First-principles data

With r2SCAN meta-GGA, we obtain for Ni7Zr2 (C2/m) an energy of formation of -0.4 eV per atom. In the lab, it shows a formation enthalpy of -366 kJ/mol (by direct synthesis calorimetry).

Calculations on KVMoF6 (Pmmm) with r2SCAN+U+rVV10 yield an energy of formation of -2.9 eV per atom.